Computed values

[PET-OMat-S (machine-learned potential)] MnFe3 (P63/mmc): bulk elastic modulus = 176 GPa
[PET-OMat-S (machine-learned potential)] CdMg2ZnTe4 (Pmm2): bulk elastic modulus = 36 GPa
[PET-OMat-S (machine-learned potential)] W2Mn4GeSi (P4/mmm): bulk elastic modulus = 256 GPa
[DFT-r2SCAN] TaMo2 (Fd-3m), on the lattice of TaCr2: bulk elastic modulus = 524 GPa
[DFT-PBEsol] Lu3C2 (P-3m1), on the lattice of Sc3C2: bulk elastic modulus = 108 GPa
[DFT-PBEsol] BaZn2Si (R3m): bulk elastic modulus = 50 GPa
[MACE-MPA-0 (machine-learned potential)] ZrMnGe (I4/mmm): bulk elastic modulus = 110 GPa
[EAM (force field)] MoW6Al (R-3m): bulk elastic modulus = 253 GPa
[DFT-PBEsol] iridium diboride (Pmmn): bulk elastic modulus = 297 GPa
[DFT-HSE06] TiAg2Al (P4/mmm): bulk elastic modulus = 105 GPa
[DFT-r2SCAN] B3AlN4 (Amm2): bulk elastic modulus = 314 GPa
[DFT-r2SCAN] Mo3Pt2NiSi3 (P3m1): bulk elastic modulus = 188 GPa
[HSE06+D3(BJ)] ReW3Se7Te (P3m1): bulk elastic modulus = 68 GPa
[DFT-PBEsol] Np (P4/nmm): bulk elastic modulus = 209 GPa [lab value: Np (Pnma): bulk modulus = 119 GPa (polycrystal, 298 K, From ultrasonic speeds)]
[PET-MAD-S 1.6 (machine-learned potential)] Sc2RuAu (Fm-3m), on the lattice of Sc2RuPd: bulk elastic modulus = 158 GPa
[MACE-MPA-0 (machine-learned potential)] FeNi2 (P-3m1): bulk elastic modulus = 182 GPa